Computed values

crystal & symmetry & system & experiment & method & remark & result \\
\hline
Ni6GeSi & P4/mmm & +1% biaxial strain in the (001) plane & - & PBEsol & doubtful: the average over energy may be far from the value at the Fermi level itself, and can even change the other way & DOS within ~0.2 eV of EF 0.464 states/eV per atom \\
Na6Te5O & P31m & - & - & PBE+D3(BJ) & doubtful & DOS within ~0.4 eV of EF 0.328 states/eV per atom \\
Al2CuIrSc4 & R-3m & under biaxial strain of -1% in the (0001) plane & - & PBE & - & strain along the (0001) plane normal 0.522 % \\
AlIn2Sb3 & P3m1 & +2% uniaxial deformation along [11-20], cell otherwise fixed & - & LAK & - & strain energy 3.392 meV atom⁻¹; σ (uniaxial, tension positive) 1.575 GPa \\
Cr2OSI2 & Pmm2 & external pressure of 1 GPa & - & r²SCAN+rVV10 & - & total magnetic moment per atom 1.00 μ_B/atom \\
AlGaIn2As4 & Pmm2 & under biaxial strain of -2.4% in the (100) plane & - & PBE+D4 & - & volume 24.7 Å³ per atom \\
Sn4S3Se3Te2 & Pm & - & - & PBE+D3(BJ) & - & volume 25.8 Å³ per atom \\
ordered Ge0.25Si0.75C & Cm & under +1.5% shear between [001] and [010] & - & AM05 & - & strain energy 1.388 meV atom⁻¹; shear stress component 2.754 GPa \\
Zr3Hf3N4O6 & Cm & - & - & MACE-MPA-0 (machine-learned potential) & without LO-TO splitting & top zone-centre optical mode 678 cm-1 \\
low cristobalite (silica) & - & +2% [110] uniaxial strain & unstrained SiO2 (P41212): volume = 14.36 Å³/atom (301 K, diffraction) & PBE & doubtful: the reference from which the result counts may be unsound & volume 14.5 Å³ per atom \\
t-zirconia & - & -3% [001] uniaxial strain & - & PBEsol & - & average Poisson strain 0.360 % \\
CrVO3 & R32 & - & - & PBE+U & doubtful: the run may have ended in a false, metastable or unconverged electronic or spin state & max. atomic spin moment ms 2.791 Bohr magnetons \\